Ta4Nb2C5 (C2/m) was studied in r²SCAN, where its magnetic moment equals 0.0 μB/atom.
Within r²SCAN, CoTi5Se10 (P-1) is found to have a magnetic moment of 0.0 μB/atom.
Within r²SCAN, the (101) surface of Mn5Ir (Cmmm, no. 65) is found to have a surface energy of 2.0 J/m2.
Within r²SCAN, tungsten(VI) oxide (WO3) (P4/nmm, no. 129) is found to have a density of 6.91 g/cm³, an energy above competing phases of 9 meV/atom and a cohesive energy of 6.41 eV/atom. Experimentally, WO3 (P21/c) has a density of 7.27 g/cm³ and a cohesive energy of 2439.8 kJ/mol (atomisation enthalpy at 298 K).
Within r2SCAN+rVV10, KLiSe (P4/nmm) is found to have a magnetic moment of 0.0 μB/atom.
The (11-20) surface of lithium metaarsenate (LiAsO3) (R3c, no. 161) was studied in r²SCAN, where its surface energy equals 0.8 J/m2.
MoSi2-type OsAl2 was studied in HSE06, where its calculated least direct gap equals 2.09 eV and its calculated band gap with spin-orbit coupling equals 1.05 eV.
Ce3Ni6Ga5 (Immm) was studied in r²SCAN, where its formation energy equals -0.5 eV/atom.
LuNi4As2 (P42/mnm, no. 136) was studied in r²SCAN, where its bulk modulus equals 166 GPa.
The (001) surface of Magnéli phase trivanadium pentoxide (P2/c, no. 13) was studied in r²SCAN, where its work function equals 4.8 eV.
Within r²SCAN, ZnBeSe2 (I-42d, no. 122) is found to have a shear modulus of 41 GPa and a Young's modulus of 104 GPa.
The (101) surface of scheelite-type silver pertechnetate was studied in r²SCAN, where its surface energy equals 0.3 J/m2.
Within the RPA on the volume (on r2SCAN's orbitals), LiH2PO4 (Pna21) is found to have a volume by the RPA of 10.19 Å³ per atom. Experiment gives it a volume of 10.29 Å³/atom (diffraction).
Within r²SCAN, the (01-13) surface of Sr2SF2 (P-3m1) is found to have a surface energy of 0.6 J/m2.
LaPd2Sb2 (P4/nmm, no. 129) was studied in r²SCAN, where its volume equals 23 Å³/atom.
LiI (P63mc) (type: rock salt) was studied in r²SCAN, where its relative energy of the rock-salt form equals 23 meV per atom.
Within HSE06, TaSe2 (P-6m2) is found to have a calculated band gap of 0.0 eV. In the lab, TaSe2 (P63/mmc) shows a band gap of 0 eV (a metal, no gap).
Within r²SCAN, Th3Si4 (Immm, no. 71) is found to have a bulk modulus of 107 GPa.
Within r²SCAN, Zr2VMn3 (P63/mmc, no. 194) (remark: the magnetic order is undecided) is found to have a magnetic moment of 0.7 μB/atom.
Within r²SCAN, Y3Ga5O12 (Ia-3d) is found to have a bulk modulus of 176 GPa. When it is measured, the bulk modulus is 175 GPa (garnet, single crystal, from measured elastic constants, Brillouin scattering).
Within r2SCAN+U, LiMnFeO4 (Imma, no. 74) is found to have a calculated least direct gap of 2.11 eV.
The (110) surface of Hg2ZnS3 (Cmc21, no. 36) was studied in r2SCAN+rVV10, where its surface energy equals 0.4 J/m2.
CuC6H10O4N2·2H2O (P21, no. 4) was studied in HSE06, where its mean altermagnetic splitting in HSE06 equals 0.0241 eV.
Within HSE06, ordered Ge0.125Si0.875 (P-43m, no. 215) is found to have a calculated least direct gap of 0.96 eV, a density of 2.73 g/cm³ and an energy above competing phases of 6 meV/atom.